Calculations on a neutral Mo-on-Te antisite defect (site 1 of 2) in ordered MoS0.5Se0.5Te [P3m1] (periodic cell with 24 atoms) with rev-vdW-DF2 yield a total magnetic moment per cell of 2 Bohr magnetons and a largest local magnetic moment (spin contribution) of 1.365 Bohr magnetons. With GGA-PBEsol, we obtain for a neutral Ta-on-Ti antisite defect in TiTaNbN$_{3}$ [Pmm2, no. 25] (24-atom simulation cell) a mean outward relaxation of the nearest neighbours around the defect of 0.006 Å and a largest displacement of a host atom of 0.027 Å. With r²SCAN, we obtain for the (100) face of CoNiSi$_{4}$ [C2/m, no. 12] (12.3 Å thin film) a calculated electronic band gap of 0.0 eV. With GGA-PBE, we obtain for ordered Hf$_{0.5}$Ti$_{0.5}$N [Pmmn, no. 59] a density of electronic states g(E) within roughly 0.2 eV on either side of the Fermi level of 0.371 states/eV per atom. Calculations on a neutral Se-site vacancy (site 1 of 5) in TeSe$_{5}$ [P1, no. 1] (30-atom cell, Te-rich growth conditions) with GGA-PBE yield an E$_{f}$ of 1.2 eV. Calculations on a neutral Ta-site vacancy in TiTaRu$_{2}$ [P4/mmm, no. 123] (relative to the pure elements, supercell of 32 atoms) with PET-OMAD-S (machine-learned potential) yield an E$_{f}$ of 1.1 eV. With LDA, we obtain for a neutral Au-on-Ag antisite defect in AuAg [R$\bar{3}$m, no. 166] (32-atom simulation cell) a density of electronic states g(E) within roughly 0.4 eV on either side of the Fermi level of 0.277 states/eV per atom. Calculations on the (0001) face of beta-Si$_{3}$N$_{4}$ (4.4 Å thin film) with GGA-PBE yield an ionization potential (IP) of 5.8 eV. With r²SCAN, we obtain for TiVO$_{3}$ [R3c, no. 161] (remark: not the ground state) a length of lattice vector a of 5.047 Å and a unit-cell edge length c of 14.13 Å. Calculations on the (10$\bar{1}$0) face of ZnO (11.2 Å thin film) with HSE06@PBE yield an electron affinity (EA) of 4.8 eV. In the lab, it shows an electron affinity of 4.6 eV ((10-10) face). With AM05, we obtain for NiCu [C2/m, no. 12] (remark: doubtful) a density of electronic states g(E) within roughly 0.2 eV on either side of the Fermi level of 1.078 states/eV per atom. With LDA, we obtain for MgPb$_{3}$O$_{4}$ [I4mm, no. 107] a reciprocal of the direction-averaged inverse hole effective mass of 4.275 m0 and a highest zone-center phonon frequency of the computed cell of 530.1 cm^-1.